Computed values

PBEsol run on Ca2AuO2Br (R-3m, rhombohedral) (remark: without LO-TO splitting) finished: highest optical phonon frequency at Γ = 602 1/cm
r2SCAN run on Cu2NiIn (P4/mmm, tetragonal) (remark: without LO-TO splitting) finished: highest optical phonon frequency at Γ = 228 1/cm
PBEsol run on Cs3KMoWO8 (P3m1, trigonal) (remark: without LO-TO splitting) finished: highest optical phonon frequency at Γ = 929 1/cm
PET-MAD-S 1.6 (machine-learned potential) run on CaPtN (P42/mmc, tetragonal), +4.5% biaxial strain in (110), no Poisson relaxation (remark: without LO-TO splitting) finished: highest optical phonon frequency at Γ = 734 1/cm
PBEsol run on Sr2YAgSe4 (P2/m, monoclinic), 4 GPa (remark: without LO-TO splitting) finished: highest optical phonon frequency at Γ = 209 1/cm
PET-OMat-S (machine-learned potential) run on LiYAuIn (F-43m, cubic) (remark: without LO-TO splitting) finished: highest optical phonon frequency at Γ = 305 1/cm
HSE06+D3(BJ) run on C6N6O3 (P63/m, hexagonal), 1 GPa (remark: without LO-TO splitting) finished: highest optical phonon frequency at Γ = 2338 1/cm
PBEsol run on B7AlN8 (P3m1) (remark: without LO-TO splitting) finished: highest optical phonon frequency at Γ = 1255 1/cm
r2SCAN run on LuScB2O6 (R-3, rhombohedral), +1% strain along [0001], no Poisson relaxation (remark: without LO-TO splitting) finished: highest optical phonon frequency at Γ = 1237 1/cm
PET-OMAD-S+D3(BJ) (machine-learned potential) run on HCl (Cmc21), at 1 GPa (remark: without LO-TO splitting) finished: highest optical phonon frequency at Γ = 2243 1/cm [lab value: HCl (Cmc21) at ambient pressure: highest zone-centre phonon = 2748 cm⁻¹ (77 K, vibrational spectroscopy)]
r2SCAN run on Ta6Cr2MoCo3 (Immm, orthorhombic) (remark: without LO-TO splitting) finished: highest optical phonon frequency at Γ = 279 1/cm
HSE06 run on Y4FeRuNi2 (I4/mmm, tetragonal) (remark: without LO-TO splitting) finished: highest optical phonon frequency at Γ = 219 1/cm
r2SCAN run on Cd4HgTe5 (R3m, rhombohedral), +4.5% [11-20]/[0001] shear strain (remark: without LO-TO splitting) finished: highest optical phonon frequency at Γ = 156 1/cm
rVV10 run on Hf2SnSSe5 (P3m1, trigonal), uniaxial strain ε = +0.8% along [11-20] (remark: without LO-TO splitting) finished: highest optical phonon frequency at Γ = 278 1/cm
PBEsol run on LiLuSTe (P3m1, trigonal) (remark: without LO-TO splitting) finished: highest optical phonon frequency at Γ = 390 1/cm
PBEsol run on TiFe2Co2Au (Imm2, orthorhombic) (remark: doubtful; without LO-TO splitting) finished: highest optical phonon frequency at Γ = 360 1/cm
r2SCAN run on Mg2GeSiP4 (I-4, tetragonal) (remark: without LO-TO splitting) finished: highest optical phonon frequency at Γ = 470 1/cm
HSE06 run on CoSn2 (Fm-3m), -1% biaxial strain in the (001) plane (remark: without LO-TO splitting) finished: highest optical phonon frequency at Γ = 202 1/cm
SevenNet-0 (machine-learned potential) run on YSc2In3S6 (C2/m, monoclinic) (remark: without LO-TO splitting) finished: highest optical phonon frequency at Γ = 252 1/cm
optB88-vdW run on TeCl3 (Cm, monoclinic) (remark: without LO-TO splitting) finished: highest optical phonon frequency at Γ = 296 1/cm
r2SCAN run on CaLaAu4 (Imm2, orthorhombic) (remark: without LO-TO splitting) finished: highest optical phonon frequency at Γ = 180 1/cm
PET-MAD-S 1.6 (machine-learned potential) run on CsRb2BiF6 (R3, rhombohedral) (remark: without LO-TO splitting) finished: highest optical phonon frequency at Γ = 412 1/cm
rVV10 run on Ca2AsPS6 (R3), +1% biaxial strain in the (0001) plane, other dimensions held (remark: without LO-TO splitting) finished: highest optical phonon frequency at Γ = 527 1/cm
optB88-vdW run on L12 Pt3Ag (Pm-3m) (remark: without LO-TO splitting) finished: highest optical phonon frequency at Γ = 194 1/cm